Within HSE, Cs3CeU2Te6 (C2/m, no. 12) is found to have a calculated least direct gap of 1.16 eV.
Zn2GeSiN4 (I-4) was studied in HSE, where its calculated least direct gap equals 4.01 eV and its calculated band gap with spin-orbit coupling equals 4.00 eV.
Within HSE, BiMg2MnO6 (Cmcm, no. 63) is found to have a calculated least direct gap of 3.53 eV and a calculated band gap with spin-orbit coupling of 3.51 eV.
Within r²SCAN+rVV10, UIBr2 (Cmcm, no. 63) is found to have a calculated least direct gap of 0.64 eV and a calculated band gap with spin-orbit coupling of 0.43 eV.
Rb2CrBr4Cl2 (Cmme) was studied in r²SCAN+U+rVV10, where its calculated least direct gap equals 0.16 eV.
RbTiCl5 (Imm2, no. 44) was studied in r²SCAN+rVV10, where its calculated least direct gap equals 2.68 eV.
Within HSE, Sr2PAt (R-3m, no. 166) is found to have a calculated least direct gap of 2.44 eV, a calculated band gap with spin-orbit coupling of 2.23 eV and a calculated least direct gap with spin-orbit coupling of 2.31 eV.
Within HSE, Bi2Zr2O7 (P2_1, no. 4) is found to have a calculated least direct gap of 4.50 eV, a calculated band gap with spin-orbit coupling of 3.89 eV and a calculated least direct gap with spin-orbit coupling of 3.97 eV. As measured, Bi2Zr2O7 (defect fluorite, Fm-3m) has a band gap of 2.27 eV (powder, UV-Vis-NIR diffuse reflectance).
Ba2AuScO6 (Fm-3m, no. 225) was studied in r²SCAN, where its calculated least direct gap equals 1.73 eV and its calculated band gap with spin-orbit coupling equals 1.66 eV.
Within HSE, C4H8AgFN8 (P-1, no. 2) is found to have a calculated least direct gap of 5.24 eV and a calculated band gap with spin-orbit coupling of 5.10 eV.
Within HSE, MgMnS2 (R3m, no. 160) is found to have a calculated least direct gap of 3.66 eV.
spinel Co3Se4 was studied in HSE, where its calculated least direct gap equals 1.81 eV.
Within HSE, In2GaCrBr6 (R-3) is found to have a calculated least direct gap of 1.56 eV.
Within HSE, C14H13N3O (P2_1, no. 4) is found to have a calculated least direct gap of 3.61 eV and a calculated band gap with spin-orbit coupling of 3.61 eV.
Within r²SCAN+U, Rb3Cu2CoF9 (C2, no. 5) is found to have a calculated least direct gap of 1.96 eV.
MgZn3O4 (Pmn21) was studied in HSE, where its calculated least direct gap equals 3.21 eV and its calculated band gap with spin-orbit coupling equals 3.20 eV. In the lab, Mg0.25Zn0.75O (alloy, wurtzite, P63mc) shows a band gap of 3.8 eV (film, 300 K, optical absorption).
PbHfO3 (Pbam, no. 55) was studied in HSE, where its calculated least direct gap equals 3.82 eV, its calculated band gap with spin-orbit coupling equals 3.52 eV and its calculated least direct gap with spin-orbit coupling equals 3.52 eV. Measurements on it find a band gap of 3.4 eV (perovskite, optical measurement).
Within r²SCAN+U, SrCaNp2O8 (C2/m, no. 12) is found to have a calculated least direct gap of 1.47 eV and a calculated band gap with spin-orbit coupling of 1.16 eV.
Within HSE, Zn2P2S6 (R-3, no. 148) is found to have a calculated least direct gap of 3.60 eV and a calculated band gap with spin-orbit coupling of 3.23 eV. Experimentally, Zn2P2S6 (C2/m) has a band gap of 3.4 eV.
Within r²SCAN, SrMg2CrN4 (Pmn2_1, no. 31) is found to have a calculated least direct gap of 1.99 eV.
Within HSE, Ca2CoIrO6 (P2_1/c, no. 14) is found to have a calculated least direct gap of 1.53 eV.
CuZnO(AsO4) (Pnnm) was studied in HSE, where its calculated least direct gap equals 2.17 eV and its calculated band gap with spin-orbit coupling equals 2.12 eV.
tetragonal BiOBr (P4/nmm, no. 129) was studied in GW (G0W0 from r²SCAN), where its calculated least direct gap equals 3.91 eV, its quasiparticle weight at valence top equals 0.78, its quasiparticle weight at conduction bottom equals 0.82, its calculated band gap with spin-orbit coupling equals 3.19 eV and its calculated least direct gap with spin-orbit coupling equals 3.51 eV. Experiment gives BiOBr (P4/nmm) a smallest direct gap of 3.0 eV (293 K, optical absorption) and a band gap of 2.7 eV (matlockite, approximate value).
Rb2HgSe2 (Ibam) was studied in HSE, where its calculated least direct gap equals 2.23 eV, its calculated band gap with spin-orbit coupling equals 2.11 eV and its calculated least direct gap with spin-orbit coupling equals 2.11 eV.
6H-SrIrO3 (C2/c, no. 15) was studied in HSE, where its calculated least direct gap equals 0.33 eV.
RbRuHCl6 (P-1, no. 2) was studied in HSE, where its calculated least direct gap equals 1.71 eV.
Cs2KTlO3 (C2/m, no. 12) was studied in HSE, where its calculated least direct gap equals 3.05 eV, its calculated band gap with spin-orbit coupling equals 3.00 eV and its calculated least direct gap with spin-orbit coupling equals 3.05 eV.
NaTlPuF6 (P-31c) was studied in HSE, where its calculated least direct gap equals 3.81 eV.
Within HSE, WMoS4 (P-6m2, no. 187) is found to have a calculated least direct gap of 1.91 eV, a calculated band gap with spin-orbit coupling of 1.34 eV and a calculated least direct gap with spin-orbit coupling of 1.65 eV. Measurements on Mo0.5W0.5S2 (alloy, 2H, P63/mmc) find a smallest direct gap of 1.94 eV (80 K, reflectance spectroscopy). Measurements on WMoS4 (alloy, P63/mmc) find a band gap of 1.4 eV (photoluminescence at ambient conditions).
Within r²SCAN, CaAlNbO5 (C2/c, no. 15) is found to have a calculated least direct gap of 3.82 eV.
KNaZnH4 (P2_1/m, no. 11) was studied in HSE, where its calculated least direct gap equals 5.47 eV and its calculated band gap with spin-orbit coupling equals 5.23 eV.
Within r²SCAN, NaLiCu2F8 (I422) is found to have a calculated least direct gap of 1.78 eV.